{"formula": "AlInN2", "sg": "Cm, monoclinic", "case": "-1.2% biaxial strain in the (100) plane", "xc": "HSE06@PBE", "calculated minimum direct band gap [eV]": 2.382, "expt.": "Al0.5In0.5N (alloy, wurtzite, P63mc): optical gap = 2.56 eV (film, sputtered on sapphire, degenerate n-type 10^20-10^21 cm-3, Burstein-Moss shifted)"}
{"formula": "AlGaInP3", "sg": "P3m1, trigonal", "xc": "LDA", "calculated minimum direct band gap [eV]": 0.946}
{"formula": "Cd2SSe", "sg": "P3m1, trigonal", "xc": "PBE", "calculated minimum direct band gap [eV]": 0.648}
{"formula": "GaSb3Se4Te2", "case": "freestanding sheet, +3% biaxial strain in its plane", "xc": "PBE", "calculated minimum direct band gap [eV]": 0.493}
{"formula": "Mo4SSe7", "sg": "Pm, monoclinic", "xc": "r²SCAN+rVV10", "calculated minimum direct band gap [eV]": 1.298}
{"formula": "InPS4", "sg": "I-4, tetragonal", "xc": "TPSS", "calculated minimum direct band gap [eV]": 2.634, "expt.": "band gap = 3.44 eV"}
{"formula": "beta-bismuth(I) iodide", "sg": "C2/m, monoclinic", "case": "+2.25% uniaxial strain along [100], other dimensions held", "xc": "PBE+D3(BJ)", "calculated minimum direct band gap [eV]": 0.669, "expt.": "unstrained BiI (C2/m): band gap = 0.09 eV (ARPES)"}
{"formula": "α-caustic soda", "case": "-1% uniaxial strain along [100]", "xc": "HSEsol", "calculated minimum direct band gap [eV]": 4.436}
{"formula": "wurtzite indium monoarsenide", "sg": "P63mc, hexagonal", "xc": "HSE06+D3(BJ)", "calculated minimum direct band gap [eV]": 0.514, "expt.": "InAs (wurtzite, P63mc): band gap = 0.48 eV (nanostructure, 10 K, polarized photocurrent spectroscopy)"}
{"formula": "BiSb3Se2Te4", "case": "sheet, -0.5% uniaxial strain along a shortest lattice vector", "xc": "PBEsol", "calculated minimum direct band gap [eV]": 0.947}
{"formula": "Cu2GaInO4", "sg": "P-3m1, trigonal", "xc": "r²SCAN0", "calculated minimum direct band gap [eV]": 3.838}
{"formula": "Ga3InN4", "sg": "Pm, monoclinic", "case": "+1% uniaxial strain along [010]", "xc": "HSE06@PBE", "calculated minimum direct band gap [eV]": 1.945, "expt.": "Ga3InN4 (alloy, P63mc): band gap = 2.55 eV (film, 105 nm, 295 K, optical transmission)"}
{"formula": "CdMgO4Zn2", "sg": "Pm, monoclinic", "case": "+1.5% shear strain between [100] and [010]", "xc": "PBE0@PBE", "calculated minimum direct band gap [eV]": 3.053}
{"formula": "ZrO2 (zirconium(IV) oxide)", "sg": "Pca21, orthorhombic", "xc": "PBE0@PBE", "calculated minimum direct band gap [eV]": 6.750, "expt.": "ZrO2 (monoclinic, P21/c): smallest direct gap = 5.3 eV (electron energy loss spectroscopy)"}
{"formula": "cubic AlLaO3", "xc": "r²SCAN+D3(BJ)-ATM+SOC", "calculated minimum direct band gap [eV]": 4.094, "expt.": "AlLaO3 (R-3c): band gap = 5.6 eV (single crystal, optical measurement)"}
{"formula": "AlCu2O4Sc", "sg": "P-3m1, trigonal", "case": "on the lattice of ScCu2GaO4", "xc": "PBE", "calculated minimum direct band gap [eV]": 2.089}